Calculated properties

RbC (rubidium carbide) (space group P6̄2m) | evGW0@PBEsol | calculated minimum direct band gap 5.817 eV
BaV₂PdO₈ (barium vanadium palladium oxide) (space group P3̄), -2% equibiaxial strain in (112̄0) | DFT-HSE06 | calculated minimum direct band gap 3.426 eV
CaPbSn2Te4 (space group P2/m) | evGW0@r2SCAN | calculated minimum direct band gap 0.783 eV
Po₃SSr₄ (space group Pm3̄m) | r2SCAN+D3(BJ)-ATM | calculated minimum direct band gap 2.117 eV
ScHf₂NbO₈ (scandium hafnium niobium oxide) (space group I4̄) | TPSSh | calculated minimum direct band gap 4.568 eV
Li₃Sb (lithium antimonide) (space group Fm3̄m) | DFT-HSE06 | calculated minimum direct band gap 3.136 eV; vs experiment: Li3Sb (Fm-3m): smallest direct gap 3.1 eV (film, optical)
Bi₂F₂STe (space group P3m1) | DD-RSH-CAM | calculated minimum direct band gap 2.162 eV
Al₅As₄In₂Sb₃ (space group R3m) | DFT-HSE06 | calculated minimum direct band gap 0.352 eV | directional harmonic mean hole mass ⟨1/mh*⟩⁻¹ 0.199 m₀